First-principles data

* Ca4 Ge1 N4 in P21/c, Al interstitial (Al_{i}): r²SCAN, against HSE06's band edges depth of the defect's deepest level from the nearer band edge 0.59 eV
* La1 O1 Sn1 in Cmcm: DFT (r2SCAN) atomic volume 24.1 Å³ per atom
* (100) Hf3 Mg1 N4 surface in Pm-3m: RPBE DFT-RPBE adsorption energy Ead of molecularly adsorbed N2 -0.13 eV
* Sc7In8NbF48 in R-3: DFT (r2SCAN) modulus of elasticity in shear 22 GPa, Young's modulus E 43 GPa
* ilmenite-type MgGeO3 in R-3, neutral O vacancy: DFT (r2SCAN) change in net magnetic moment per vacancy 0.00 μB
* C1 Mo1 V1 in P3m1, interstitial C (C_{i}): DFT (r2SCAN) binding energy for single-C insertion -0.37 eV, partial atomic volume of a single added C atom 4.4 Å3, difference in total cell magnetic moment (with minus without one interstitial C atom) 0.00 μB
* Te-I, Co interstitial (Co_{i}): r²SCAN+rVV10, against HSE06's band edges EC − ED 0.16 eV, depth of the defect's deepest level from the nearer band edge 0.16 eV
* Ga1 Nd1 O3 in Pnma: DFT (r2SCAN) (remark: 4f moments left out) net spin moment 0.00 μB per atom
* Cs1 S4 Si1 Sm1 in P212121: hybrid DFT (HSE06) (remark: 4f moments left out) net spin moment 0.00 μB per atom
* Ru1 Si24 Ta11 in C2: DFT (r2SCAN) net spin moment 0.00 μB per atom
* Fe6 Ga6 Ho1 in Immm: DFT (r2SCAN) ΔEf -0.28 eV per atom
* Ta4GaC2 in Cmcm: DFT (PBEsol) modulus of elasticity in shear 112 GPa, Young's modulus E 294 GPa
* In1 S3 Sm1 in Pnma: r²SCAN+rVV10 (remark: 4f moments left out) net spin moment 0.00 μB per atom
* Th3Pd6As5 in Pmmn: DFT (r2SCAN) net spin moment 0.00 μB per atom
* B1 Be2 F2 H4 N1 O3 in R3: G0W0 from r²SCAN calculated electronic energy gap Eg in the G0W0 approximation 10.04 eV; vs experiment: B1 Be2 F2 H4 N1 O3 (R32): optical gap 8.12 eV (UV absorption edge)
* Er2FeGa8 in P4/mmm, (001) surface: RPBE DFT-RPBE adsorption energy Ead of molecularly adsorbed N2 -0.26 eV
* (20-1) In5 Ir2 surface in C2/c: DFT (r2SCAN) (remark: on (20−1), next to Ir) r²SCAN co-adsorption energy of adjacent H2 fragments -0.98 eV
* (201) Ag1 Sc2 Si2 surface in P4/mbm: DFT (r2SCAN) WF 4.11 eV
* Ag2 Al1 F7 Zn1 in Imma: r²SCAN+rVV10 net spin moment 0.00 μB per atom
* Ni9 Pt2 Sb1 in P4/mmm: DFT (r2SCAN) ΔEf -0.07 eV per atom
* Ge3 Te4 in R-3m: optB88-vdW calculated density 6.10 g cm⁻³, energy relative to the most stable decomposition products 40 meV/atom, electronic density of states at the Fermi level N(EF) 0.68 per eV per atom
* Hf1 Rh1 in Pm-3m: DFT (r2SCAN) modulus of elasticity in shear 20 GPa, Young's modulus E 58 GPa
* Ti7Re(CO3)16 in P-1, (-111) surface: DFT (r2SCAN) surface formation energy 0.50 J m-2
* (201) beta-Ta surface in P42/mnm: DFT (PBEsol) surface formation energy 2.87 J m-2; vs experiment: Ta (Im-3m): mean surface energy 2.5 J/m² (solid-vapor, at the melting point)